Calculated properties

| compound | space group | case | theory | remark | result | expt. |
|---|---|---|---|---|---|---|
| ZnCu2SiS2Se2 | Fmm2, No. 42 | under 2 GPa pressure | rev-vdW-DF2 | - | volume 19.2 Å3/atom | - |
| CdHg5Se2Te4 | Cm | at 1 GPa | MACE-MPA-0 (machine-learned potential) | - | volume 34.0 Å3/atom | - |
| PdCs2F6 | P-3m1, No. 164 | - | DFT (r2SCAN) | without LO-TO splitting | highest Γ-point phonon frequency 574 cm-1 | - |
| Al4O4I3Br | Cm, No. 8 | - | SevenNet-0+D3(BJ) (machine-learned potential) | - | ΔHf -2.08 eV per atom | - |
| SnGeSi4 | P3m1, No. 156 | - | GFN1-xTB (tight binding) | without LO-TO splitting | highest Γ-point phonon frequency 466 cm-1 | - |
| K2YO6I | Fm-3m | - | rVV10 | - | VRH shear modulus G 74.70 GPa; E_VRH 184.8 GPa; stiffness matrix element C11 256.9 GPa; stiffness matrix element C12 46.98 GPa; stiffness matrix element C44 59.32 GPa | - |
| Mo2BSi | P63/mmc | - | DFT (r2SCAN) | - | bulk resistivity at room temperature 28.7 μΩ·cm | - |
| AgSc2In | Pmmm | - | MACE-MPA-0 (machine-learned potential) | without LO-TO splitting | highest Γ-point phonon frequency 183 cm-1 | - |
| La3SbBiAs | C2/c, No. 15 | under 1 GPa pressure | HISS+SOC | - | volume 33.0 Å3/atom | - |
| CaIrO3-type magnesium metasilicate | - | uniaxial strain ∥ [010]: +1% | PET-OMat-S (machine-learned potential) | - | volume 8.5 Å3/atom | unstrained MgSiO3 (Pbca): volume 10.39 Å³/atom (diffraction) |
| SbSeCl | C2/m, No. 12 | +2% isotropic strain within the (100) plane | rVV10 | - | energy difference ΔE with respect to the unstrained lattice 2.928 meV atom⁻¹; half-trace of the in-plane stress tensor (compression negative) 0.814 GPa | - |
| RuZr2N3 | P-3m1, No. 164 | - | LAK | doubtful: it includes the strain energy of another functional's geometry | ΔHf -1.15 eV per atom | - |
| ZnIn2HfO6 | R3 | - | DFT (r2SCAN) | - | density 7.772 g/cm3; average nearest-neighbor distance 2.049 Å; a 5.403 Å; c 14.44 Å; mean distance between the hafnium site and the 6 closest atoms 2.102 Å | - |
| Pt2SrBaO6 | Amm2, No. 38 | in the unit cell of BaCaPt2O6 | DFT (PBEsol) | - | softest optical mode frequency at q = 0 (negative if unstable) 89.96 cm-1 | - |
| ZnNiPdCa2 | Imm2, No. 44 | +1.5% isotropic strain within the (001) plane | HSE12s | - | computed Eg 0.00 eV | - |
| MoPt2-type Pt2V | Immm, No. 71 | -1.5% isotropic strain within the (010) plane | PET-OMAD-S (machine-learned potential) | - | volume 14.0 Å3/atom | unstrained Pt2V (Immm): volume 14.39 Å³/atom (diffraction) |
| NaCl-type gallium(II) telluride | - | +2.25% isotropic strain within the (001) plane | optB88-vdW | - | softest optical mode frequency at q = 0 (negative if unstable) 25.47 cm-1 | - |
| Ge2O3 | R-3, No. 148 | - | r²SCAN+rVV10 | - | me* 1.12 m₀ | - |
| NaCaP | F-43m | - | DFT-LDA | - | softest optical mode frequency at q = 0 (negative if unstable) 205.4 cm-1 | - |
| Ti3GaC2 | P63/mmc | - | hybrid DFT (HSE06) | - | incompressibility 178 GPa | - |
| Al2Ni2VTa | P-4m2, No. 115 | - | HSEsol+SOC | doubtful: the gap is so narrow that the bands may be crossed or inverted | computed min. direct gap 0.085 eV | - |
| HfMnPtRh | F-43m | - | DFT-LDA | - | volume 15.2 Å3/atom | - |
| Zn2Ir2LaB | P4/mmm, No. 123 | - | AM05 | - | volume 16.1 Å3/atom | - |
| InVTa | Imma, No. 74 | - | N12 | - | volume 17.0 Å3/atom | - |
| B2PAs | I-42d, No. 122 | +0.8% isotropic strain within the (100) plane | DFT (r2SCAN) | - | energy difference ΔE with respect to the unstrained lattice 1.742 meV atom⁻¹; half-trace of the in-plane stress tensor (compression negative) 2.849 GPa | - |
| BNbO4 | F-43m, No. 216 | - | GW (G₀W₀@HSE06) | - | computed min. direct gap 7.154 eV | - |
| SrCuSi | P4/nmm | on the lattice of SrIrSi | hybrid DFT (HSE06) | - | DOS within ~0.2 eV of EF 0.326 states/eV per atom | - |
| La3CuAl3Ge2 | P-62m | - | hybrid DFT (HSE06) | - | volume 22.6 Å3/atom | - |
| Mg2HfTiO6 | R3 | -0.75% uniaxial strain along [0001] | DFT (r2SCAN) | - | computed min. direct gap 4.207 eV | - |
| GaMgCaSr | F-43m, No. 216 | - | hybrid DFT (HSE06) | - | volume 29.9 Å3/atom | - |
| B2 CuPd | - | -1.5% biaxial strain in (111), no Poisson relaxation | HISS | - | DOS within ~0.2 eV of EF 0.176 states/eV per atom; average electron speed at the Fermi level 11.05 10⁵ m/s; energy difference ΔE with respect to the unstrained lattice 7.339 meV atom⁻¹; half-trace of the in-plane stress tensor (compression negative) -6.003 GPa | - |
| NiLa2P2 | I4/mmm, No. 139 | +3% isotropic strain within the (100) plane | r²SCAN-L | - | volume 25.8 Å3/atom | - |